First-principles data

IrPtGeSi [Pm, no. 6], +1.2% biaxial strain in the (001) plane; PBE; average DOS within approximately ±0.2 eV of the Fermi level 0.156 states/eV per atom; total energy per atom referenced to zero strain 4.116 meV atom⁻¹; average in-plane stress (σxx + σyy)/2 (tensile > 0) 3.507 GPa
L12 Fe3Pt [Pm-3m]; r²SCAN; average DOS within approximately ±0.2 eV of the Fermi level 0.960 states/eV per atom; mean Fermi speed 3.064 10⁵ m/s; spin polarization near the Fermi level -79.43 %; maximum atom-resolved spin moment 3.050 μB; vs measured: ordered moment = 2.7 μB (for Fe)
Al₃B₅N₈ [Amm2, no. 38], at 2 GPa; r²SCAN+rVV10; atomic volume 10 A^3/atom
BaTaNb2O6 [Cm]; PBEsol; ΔHf -2.3 eV atom⁻¹
LiInPI [R3m], at 0.5 GPa; PBEsol (remark: doubtful); hole effective mass (harmonic mean over directions) 0.372 m_0
MoSSe [P6̄m2, no. 187], +2% uniaxial strain along [11-20]; LDA; hole effective mass (harmonic mean over directions) 0.767 m_0
RbOs2O6 [Fd-3m], -2.25% biaxial strain in the (001) plane; MACE-MPA-0 (machine-learned potential); atomic volume 15 A^3/atom; vs measured: unstrained RbOs2O6 (Fd-3m): volume = 14.34 Å³/atom (2 K, diffraction)
TiIrSi [Pnma], +3.6% uniaxial strain along [010]; SevenNet-0 (machine-learned potential); atomic volume 15 A^3/atom
Re₂MoO₉ [P4/mmm, no. 123], -3% uniaxial strain along [110]; PBE; lattice constant a 3.781 Å; lattice parameter c 11.42 Å; density 6.235 g/cm³; nearest-neighbor distance averaged over all atoms 1.886 Å; d_min(Re–first shell) 1.871 Å; maximum first-shell bond length around rhenium 1.905 Å
YScGaN₃ [P3m1, no. 156]; optB88-vdW; ΔHf -1.4 eV atom⁻¹
ordered Zn₀.₅Cd₀.₅Se₀.₇₅Te₀.₂₅ [P3m1, no. 156]; PBEsol; density 5.604 g/cm³; nearest-neighbor distance averaged over all atoms 2.530 Å; lattice constant a 4.213 Å; lattice parameter c 13.88 Å; average distance from the Zn site to its 4 nearest neighbors 2.538 Å
potassium lutetium sulfide [R3̄m, no. 166]; WC; computed band gap Eg 2.2 eV; vs measured: optical gap = 4.03 eV (at room temperature, by photoluminescence excitation, on Eu-doped single-crystalline platelets)
stishovite (SiO2) [P42/mnm]; PBE0@PBE; computed lowest direct band-gap energy E_dir 8.261 eV; vs measured: optical gap = 8.75 eV (single crystal, 290 K, optical absorption threshold)
gallium oxide [R3̄c, no. 167], on the lattice of Al2O3; r²SCAN; compression modulus 397 GPa; vs measured: unstrained Ga2O3 (R-3c): bulk modulus = 220 GPa (powder, synchrotron X-ray diffraction in a diamond-anvil cell)
GeSiCSn [R3m], +2% uniaxial strain along [0001]; MACE-MPA-0 (machine-learned potential); total energy per atom referenced to zero strain 3.033 meV atom⁻¹; applied uniaxial stress (σ > 0 for tension) 2.489 GPa
Hf3Ta2Se8Te2 [P3m1], at 1.5 GPa; PBEsol; average DOS within approximately ±0.4 eV of the Fermi level 0.378 states/eV per atom